- Th-Hg compound Th₂Hg in I4/mcm, #140: r2SCAN formation energy per atom -0.2 eV atom⁻¹
- Ti₃Ga₂C₂ (titanium gallium carbide) in R-3m, #166: r2SCAN formation energy per atom -0.7 eV atom⁻¹
- Ni₂VTe₃ (nickel vanadium telluride) in P6₃/mmc, #194: r²SCAN+rVV10 formation energy per atom -0.3 eV atom⁻¹
- Zr-Mn-Ir compound Zr₂MnIr₃ in R-3m, #166: r2SCAN formation energy per atom -0.8 eV atom⁻¹
- Zr-V-Mo compound ZrVMo in Imma, #74: r2SCAN formation energy per atom -0.1 eV atom⁻¹
- Sc3IrO7 in Pm: r2SCAN formation energy per atom -2.8 eV atom⁻¹
- Na₂InAlTe₄ (sodium indium aluminum telluride) in I-4, #82: HSE06+D3 formation energy per atom -0.7 eV atom⁻¹
- Na₂LiRhH₄ (sodium lithium rhodium hydride) in Cmcm, #63: r2SCAN formation energy per atom -0.4 eV atom⁻¹
- Ag2SiTe2Se in Imm2: r²SCAN+rVV10 formation energy per atom -0.1 eV atom⁻¹
- LuWO₄ (lutetium tungsten oxide) in P-1, #2: HSE06 formation energy per atom -2.7 eV atom⁻¹
- CdCu₂GeSe₂Te₂ in C2, #5: r²SCAN+rVV10 formation energy per atom -0.3 eV atom⁻¹
- Ca3Ru4Ge4 in I-43m: r2SCAN formation energy per atom -0.6 eV atom⁻¹
- Mg₇In₈MoF₄₀ (magnesium indium molybdenum fluoride) in P-1, #2: r²SCAN0 formation energy per atom -3.2 eV atom⁻¹
- Ag₂HgS₃SeSn in Cm, #8: r²SCAN+rVV10 formation energy per atom -0.3 eV atom⁻¹
- Pt4Cu3 in R-3m: r²SCAN+rVV10 formation energy per atom -0.1 eV atom⁻¹
- NTe₃Y₃ in P2₁/c, #14: r²SCANh formation energy per atom -1.8 eV atom⁻¹
- Cu2In2Se3S in C2: r²SCAN+rVV10 formation energy per atom -0.6 eV atom⁻¹
- CeTi₂O₆ (cerium titanium oxide) in C2/m, #12: r2SCAN formation energy per atom -3.5 eV atom⁻¹ [lab value: formation enthalpy = -2949 kJ/mol (298 K, oxide melt drop solution calorimetry)]
- ScInTe₃ (scandium indium telluride) in Cmc2₁, #36: rev-vdW-DF2 formation energy per atom -0.7 eV atom⁻¹
- CaN₁₀Si₇ in Pc, #7: r2SCAN formation energy per atom -1.3 eV atom⁻¹
- BeGeP₂ in I-42d, #122: HSE06 formation energy per atom -0.3 eV atom⁻¹
- Cu₂Ga₂S₃Se in C2, #5: r2SCAN formation energy per atom -0.7 eV atom⁻¹
- AsBe₃₂Se₃₁ in P-43m, #215: r2SCAN formation energy per atom -0.9 eV atom⁻¹
- BaSm₂W₄O₁₆ (barium samarium tungsten oxide) in C2/c, #15: HSE06 formation energy per atom -2.7 eV atom⁻¹